First-principles data

compound & space group & case & expt. & method & remark & result \\
\hline
strontium calcium aluminum oxide SrCaAl$_4$O$_8$ & Imm2 & point defect $\mathrm{V_{O}}^{0}$ (site 2 of 3), 42 atoms per supercell & - & MS1 & - & theoretical largest energy gap near the Fermi level 3.511 eV; theoretical E$_{gap}$ (HOMO-LUMO) 3.511 eV \\
lanthanum selenide LaSe$_2$ & C2/m & point defect $\mathrm{V_{La}}^{0}$, 24 atoms per supercell & LaSe2 (P21/c): band gap 1.06 eV (film, optical transmission) & PBEsol+D3(BJ) & - & theoretical largest energy gap near the Fermi level 1.218 eV; theoretical E$_{gap}$ (HOMO-LUMO) 0.000 eV \\
barium aluminum selenide BaAl$_4$Se$_7$ & Pc & point defect $\mathrm{Se_{i}}^{0}$, 24 atoms per supercell & - & DD-r2SCANH & - & theoretical largest energy gap near the Fermi level 3.101 eV; theoretical E$_{gap}$ (HOMO-LUMO) 3.101 eV \\
Ca$_5$H$_5$BrCl$_9$ & P1 & long dopant–dopant distance & - & DFT-HSE06 & - & theoretical largest energy gap near the Fermi level 7.052 eV; theoretical E$_{gap}$ (HOMO-LUMO) 7.052 eV \\
titanium sulfide TiS$_3$ & P2$_1$/m & point defect $\mathrm{Rh_{S}}$ (site 2 of 3), 1/24 substitution & undoped TiS3 (P21/m): band gap 1.3 eV & HSEsol & - & theoretical largest energy gap near the Fermi level 0.360 eV; theoretical E$_{gap}$ (HOMO-LUMO) 0.360 eV; total magnetization of the cell 1 μ_B; largest local spin magnetic moment μ$_{spin}$ 0.709 μ_B \\
magnesium aluminum oxide MgAl$_2$O$_4$ & I4$_1$/amd & point defect $\mathrm{As_{O}}$, 1/16 substitution & - & DFT-r2SCAN & - & theoretical largest energy gap near the Fermi level 2.653 eV; theoretical E$_{gap}$ (HOMO-LUMO) 0.000 eV \\
Cs$_5$CuO$_2$Te & P4/mmm & - & - & DFT-HSE06 & - & theoretical largest energy gap near the Fermi level 1.935 eV; theoretical E$_{gap}$ (HOMO-LUMO) 1.935 eV \\
SrCu2O4 & I41/a & S substituting for O, 1 in 16 & - & SCAN+rVV10 & - & theoretical largest energy gap near the Fermi level 0.661 eV; theoretical E$_{gap}$ (HOMO-LUMO) 0.661 eV \\
As$_2$S$_5$ & C2/c & point defect $\mathrm{Se_{S}}$ (site 2 of 3), 10% Se-doped & undoped As2S5 (amorphous): optical gap 2.2 eV (optical absorption edge) & DD-r2SCANH & - & theoretical largest energy gap near the Fermi level 2.277 eV; theoretical E$_{gap}$ (HOMO-LUMO) 2.277 eV \\
tungsten aluminum oxide WAlO$_4$ & C2/m & - & - & r2SCAN+SOC & - & theoretical largest energy gap near the Fermi level 1.388 eV; theoretical E$_{gap}$ (HOMO-LUMO) 1.388 eV \\
yttrium scandium oxide YScO$_3$ & R3 & point defect $\mathrm{Ti_{Sc}}$ (site 2 of 2), 1/8 substitution & YScO3 (amorphous): band gap 6.0 eV (film) & DFT-r2SCAN & - & theoretical largest energy gap near the Fermi level 3.511 eV; theoretical E$_{gap}$ (HOMO-LUMO) 0.952 eV \\
Cd$_5$SSe$_2$Te$_2$ & Cm & point defect $\mathrm{Cl_{Se}}$ (site 1 of 2), 1/6 substitution & - & DFT-r2SCAN & - & theoretical largest energy gap near the Fermi level 0.864 eV; theoretical E$_{gap}$ (HOMO-LUMO) 0.000 eV \\
francium lithium magnesium telluride FrLiMgTe$_2$ & I$\bar{4}$m2 & point defect $\mathrm{Mg_{Li}}^{0}$, 25 atoms per supercell & - & MS1 & - & theoretical largest energy gap near the Fermi level 2.946 eV; theoretical E$_{gap}$ (HOMO-LUMO) 0.000 eV \\
rubidium lithium bromide RbLiBr$_2$ & P4/nmm & point defect $\mathrm{Se_{Br}}$ (6-fold site), 1/16 substitution & - & DFT-HSE06 & doubtful: the cell's symmetry or starting geometry may have kept it from a lower structure & theoretical largest energy gap near the Fermi level 3.697 eV; theoretical E$_{gap}$ (HOMO-LUMO) 0.000 eV \\
Ga$_3$P$_2$As & R3 & point defect $\mathrm{Sb_{As}}$ (site 1 of 2), 1/4 substitution & - & mTASK & - & theoretical largest energy gap near the Fermi level 1.790 eV; theoretical E$_{gap}$ (HOMO-LUMO) 1.790 eV \\
bridgmanite (MgSiO3) & Pnma & Ta substituting for Mg, 1 in 8 & undoped MgSiO3 (enstatite, Pbca): band gap 8.8 eV (300 K, normal-incidence specular reflectance) & DD-RSH-CAM & doubtful: the moment doesn't fit the electron count, so bands are partly filled on this k-mesh & theoretical largest energy gap near the Fermi level 6.255 eV; theoretical E$_{gap}$ (HOMO-LUMO) 0.000 eV; total magnetization of the cell 1.25 μ_B; largest local spin magnetic moment μ$_{spin}$ 0.941 μ_B \\
NaLaNiWO6 & P21/m & Ca substituting for Na, 1 in 4 & - & DFT-r2SCAN & - & theoretical largest energy gap near the Fermi level 2.126 eV; theoretical E$_{gap}$ (HOMO-LUMO) 0.000 eV \\
Sr$_2$H$_3$NO$_6$ & P$\bar{6}$2m & point defect $\mathrm{P_{N}}$, 25% P-doped & - & DFT-HSE06 & - & theoretical largest energy gap near the Fermi level 4.818 eV; theoretical E$_{gap}$ (HOMO-LUMO) 4.818 eV \\
Al5P2As3 & C2 & - & - & r2SCAN+D3(BJ) & - & theoretical largest energy gap near the Fermi level 1.799 eV; theoretical E$_{gap}$ (HOMO-LUMO) 1.799 eV \\
InAl4P5 & I-4m2 & - & - & SCAN+rVV10 & - & theoretical largest energy gap near the Fermi level 1.811 eV; theoretical E$_{gap}$ (HOMO-LUMO) 1.811 eV \\
InAsS$_3$ & - & point defect $\mathrm{Ti_{As}}$ in a sheet, 1/4 substitution & - & DFT-HSE06 & doubtful & theoretical largest energy gap near the Fermi level 1.695 eV \\
indium gallium aluminum phosphide In$_4$Ga$_3$AlP$_8$ & Pm & point defect $\mathrm{In_{Ga}}^{0}$ (site 2 of 3), 32 atoms per supercell & - & DD-RSH-CAM & - & theoretical largest energy gap near the Fermi level 1.843 eV; theoretical E$_{gap}$ (HOMO-LUMO) 1.843 eV \\
rubidium potassium palladium carbide RbKPdC$_2$ & P3m1 & point defect $\mathrm{N_{C}}$ (site 2 of 2), 1/12 substitution & - & HLE17 & - & theoretical largest energy gap near the Fermi level 2.136 eV; theoretical E$_{gap}$ (HOMO-LUMO) 0.000 eV \\
magnesium zinc sulfide MgZnS$_2$ & Pna2$_1$ & point defect $\mathrm{Se_{S}}$ (site 2 of 2), 1/16 substitution & - & revPBE0 & - & theoretical largest energy gap near the Fermi level 4.616 eV; theoretical E$_{gap}$ (HOMO-LUMO) 4.616 eV \\